{"formula": "SbSe2", "sg": "C2", "xc": "DFT-LDA", "remark": "doubtful", "CBM effective mass [m_0]": 0.25}
{"formula": "MnTeS2", "sg": "R-3m", "case": "+2% biaxial strain in the (0001) plane, other dimensions held", "xc": "DFT-LDA", "net spin moment [μB/atom]": 0.5}
{"formula": "PdFeCl4", "sg": "I-4", "case": "spins parallel", "xc": "DFT (PBEsol)", "volume [A^3/atom]": 25}
{"formula": "ZnPb3Se2Te2", "sg": "Cmmm", "xc": "MACE-MPA-0 (machine-learned potential)", "volume [A^3/atom]": 30}
{"formula": "AuInSSe", "sg": "P4mm", "xc": "DFT (r2SCAN)", "DOS within ~0.2 eV of E_F [states/eV per atom]": 0.211}
{"formula": "zincblende cadmium selenide", "sg": "F-43m", "case": "+2.4% biaxial strain in the (110) plane, other dimensions held", "xc": "HSE12s", "CBM effective mass [m_0]": 0.11, "experiment": "CdSe (F-43m): electron mass = 0.119 m_e (film, doped, 10.5 nm, 4.2 K, cyclotron resonance)"}
{"formula": "scandium(III) telluride", "sg": "Fddd", "case": "at 1.5 GPa", "xc": "hybrid DFT (HSE06)", "volume [A^3/atom]": 29, "experiment": "Sc2Te3 (Fddd) at ambient pressure: volume = 29.41 Å³/atom (298 K, diffraction)"}
{"formula": "Ba2Cu2Cd2Te5", "sg": "C2/m", "xc": "DFT (PBEsol)", "remark": "without LO-TO splitting", "highest optical phonon frequency at Γ [cm⁻¹]": 164}
{"formula": "TiTa2Ge6", "sg": "C222", "case": "+2.4% uniaxial strain along [001]", "xc": "DFT (PBEsol)", "DOS within ~0.2 eV of E_F [states/eV per atom]": 0.271, "σ_uniaxial (tensile > 0) [GPa]": 8.243}
{"formula": "WPd7", "sg": "I4/mmm", "xc": "DFT-LDA", "calculated E_gap [eV]": 0.0}
{"formula": "AgCu3", "sg": "C2/m", "case": "+2.4% biaxial strain in the (001) plane", "xc": "EAM (force field)", "volume [A^3/atom]": 14}
{"formula": "2H-WSe2", "sg": "P63/mmc", "case": "+1.12% shear strain between [1-100] and [11-20]", "xc": "mTASK", "hole effective mass (harmonic mean over directions) [m_0]": 0.803, "median ħω of optical transitions [eV]": 4.771, "experiment": "WSe2 (1H monolayer, P63/mmc): hole mass = 0.4 m_e (monolayer, doped, scanning SET compressibility)"}